Formula  Symmetry  Case  Theory  Remark  Result  measured
B2 IrAl  -  -  DFT-r2SCAN  doubtful  electronic density of states near the Fermi level (within about 0.4 eV) 0.228 states/eV per atom  -
L10 NiFe  #123  (1 0 1) surface plane, 4.1 Å thin film  EAM (force field)  -  surface energy 1.8 J m-2  -
B2 MgRh  -  (1 1 0) surface plane, 8.7 Å thin film  PW91  doubtful: it includes the strain energy of another functional's geometry  surface energy 1.5 J m-2  -
AsSbSTe$_2$  -  neutral S-on-As antisite defect in a sheet, +1.5% equibiaxial in-plane strain on a 35-atom cell, with the pure elements as reservoirs  DFT-PBE  doubtful: it includes the strain energy of another functional's geometry  E$_f$ 1.0 eV  -
FeNiSn$_2$  #191  -  DFT-PBE  -  volume 18 Å3/atom  -
Fe2PtNi9  P-3m1  (0001) surface, 18.6 Å film  DFT-PBE  -  electronic density of states near the Fermi level (within about 0.2 eV) 1.125 states/eV per atom; spin polarisation in the vicinity of the Fermi level -64.30 %; highest spin magnetic moment among all atomic sites 3.083 μB  -
Au$_3$CuSn$_4$  #12  (1 0 0) surface plane, 11.0 Å thin film  DFT-PBE  -  computed energy band gap 0.0 eV  -
CoSbS (cobalt antimony sulfide)  #198  Co-site Ni, x_Ni = 12.5%  DFT-r2SCAN  -  computed largest gap near E$_F$ 0.605 eV; computed highest occupied to lowest unoccupied eigenvalue gap 0.000 eV  CoSbS (Pbca): optical gap 0.62 eV (roughly, below 200 K, by extrapolating the optical absorption edge, on a single crystal)
HfTiO$_4$ (hafnium titanate)  #31  -  optB88-vdW  -  hole conductivity effective mass (directional harmonic mean) 2.012 m₀  -
WRuN  P4/nmm  (100) surface, 5.6 Å film  DFT-PBEsol  -  electronic density of states near the Fermi level (within about 0.2 eV) 0.905 states/eV per atom  -
CoNiAl$_2$  #123  (1 1 0) surface plane, 6.0 Å thin film  DFT-PBEsol  -  surface energy 2.1 J m-2  -
CuSnO2  P4mm  sheet, 1 layer  DFT (LDA)  doubtful  electronic density of states near the Fermi level (within about 0.2 eV) 0.221 states/eV per atom  -
Li$_2$Sn$_5$  #127  (1 0 0) surface plane, 10.2 Å thin film  PBE+D3(BJ)  -  surface energy 0.7 J m-2  -
B5N3As2  R3m  -  GFN1-xTB (tight binding)  -  elastic stiffness coefficient c$_{33}$ 606.1 GPa; elastic stiffness coefficient c$_{44}$ 151.6 GPa  -
HfTi$_3$O$_8$  #115  neutral Hf-on-Ti antisite defect (site 1 of 2), calculated in a cell of 48 atoms  DFT-PBE  -  average outward relaxation of the first-neighbor shell around the defect 0.080 Å; maximum displacement of a host atom from its unrelaxed position 0.107 Å  -
NaLi$_3$C$_2$O$_6$  #12  -  DFT-PBE  -  formation energy from the elements -1.8 eV per atom  -
Ba$_4$Si$_3$GeO$_{12}$  #1  -  MACE-MPA-0 (machine-learned potential)  -  formation energy from the elements -3.0 eV per atom  -
InGaN$_2$  #166  (0 1 0) surface plane, 4.8 Å thin film  DFT-r2SCAN  -  surface energy 1.9 J m-2  -
hexagonal diamond silicon  #194  (10$\bar{1}$0) surface plane, 6.6 Å thick hydrogen-passivated film  BLYP  doubtful: it includes the strain energy of another functional's geometry  excess energy per unit surface area vs. the bulk and free H$_2$ molecules 0.007 J m-2  -
IrO$_2$ (iridium oxide)  #136  -  DFT-PBE  -  ρλ product along [001] 16.04 10⁻¹⁶ Ω m²  -
InGaPSb  #156  (11$\bar{2}$0) surface plane, 4.3 Å thin film  DFT-PBE  -  surface energy 0.2 J m-2  -
GaAlSb2  P3m1  neutral Ga-on-Sb antisite (site 6 of 6), 36-atom cell  DFT-PBEsol  -  computed highest occupied to lowest unoccupied eigenvalue gap 0.000 eV  -
CaF2-type cobalt disilicide  -  (1 1 0) surface plane, 9.4 Å thin film  DFT-PBEsol  -  workfunction 5.0 eV  CoSi2 (Fm-3m): work function 4.4 eV (approximate mid-value of reported values)
Sr$_2$Co$_2$O$_5$  #123  neutral Co vacancy (14-fold site), calculated in a cell of 36 atoms  SCAN  doubtful  electronic density of states near the Fermi level (within about 0.4 eV) 0.232 states/eV per atom; spin polarisation in the vicinity of the Fermi level -76.72 %  -
SnSi$_3$  #156  Sn-site Ga, 1/9 substitution  DFT-PBE  -  substitutional energy -0.4 eV  -
δ-MoN  P63mc  neutral N vacancy (site 2 of 2), 32-atom cell  DFT-PBEsol  -  average outward relaxation of the first-neighbor shell around the defect 0.030 Å; maximum displacement of a host atom from its unrelaxed position 0.103 Å  -
IrCoGeSi  #4  (1 0 0) surface plane, 4.6 Å thin film  DFT-r2SCAN  doubtful  workfunction 4.7 eV  -
SnC$_3$O$_8$  #5  C-site B (site 2 of 2), 1/6 substitution  DFT-PBEsol  -  net spin magnetisation per cell 1 μB; highest spin magnetic moment among all atomic sites 0.127 μB  -
Rh (rhodium)  -  neutral native Rh interstitial, calculated in a cell of 27 atoms  DFT-r2SCAN  -  maximum displacement of a host atom from its unrelaxed position 0.369 Å  -
Ba2SrSn3O9  P-3m1  -  rigid-ion Morse (force field)  -  elastic stiffness coefficient c$_{44}$ 89.81 GPa; maximum phonon frequency at Γ (simulation cell) 808.4 1/cm  -
Ti$_2$MnOs  #225  Mn-site Zn, 1/8 substitution  DFT-PBE  -  electronic density of states near the Fermi level (within about 0.4 eV) 0.676 states/eV per atom; spin polarisation in the vicinity of the Fermi level -22.13 %; highest spin magnetic moment among all atomic sites 0.481 μB  -
α-tin monoxide  -  two-dimensional structure, 4-layer slab  PBE+D3(BJ)  -  ionization potential 4.2 eV  SnO (P4/nmm): ionisation energy 4.65 eV (film, p-type, measured in air, photoelectron spectroscopy in air)